When ZnHfF6 (space group P-31c) is calculated with OFR2 (remark: doubtful), the mh* (harmonic average over directions) is 2.784 mₑ.
We ran mTASK on Ca4Hf3O10 (space group I4/mmm, #139) and found that its mh* (harmonic average over directions) is 1.450 mₑ.
When C3H6WN2O6 (space group P2_1/m, #11) is calculated with rVV10 (remark: doubtful), the mh* (harmonic average over directions) is 6.204 mₑ.
We ran PBEsol+D3(BJ) on KTlC2O6 (space group R-3, #148) (remark: doubtful) and found that its mh* (harmonic average over directions) is 3.447 mₑ.
We ran PBEsol on Ca2CrSbO6 (space group C2/m, #12) and found that its mh* (harmonic average over directions) is 2.268 mₑ and its highest spin moment of any atom is 2.618 μB. In the lab, Ca2CrSbO6 (P21/c) shows an ordered moment of 2.6 μB (for Cr, low-temperature neutron powder diffraction).
When C4H12F4O2Te2Sn2 (space group P-1, #2) is calculated with rVV10, the mh* (harmonic average over directions) is 3.971 mₑ, the Voigt–Reuss–Hill shear modulus is 6.76 GPa, the E_Hill is 17.80 GPa and the Poisson's ratio from the Hill-averaged bulk and shear moduli is 0.317.
We ran PBEsol on CsIF (space group I4/mmm, #139) and found that its mh* (harmonic average over directions) is 1.441 mₑ, its Voigt–Reuss–Hill shear modulus is 6.89 GPa, its E_Hill is 18.39 GPa, its C11 is 23.48 GPa and its C12 is 9.43 GPa.
We ran r2SCAN on Ba2PbSi2O7 (space group I4/mmm, #139) (P = 10 GPa) and found that its mh* (harmonic average over directions) is 1.190 mₑ.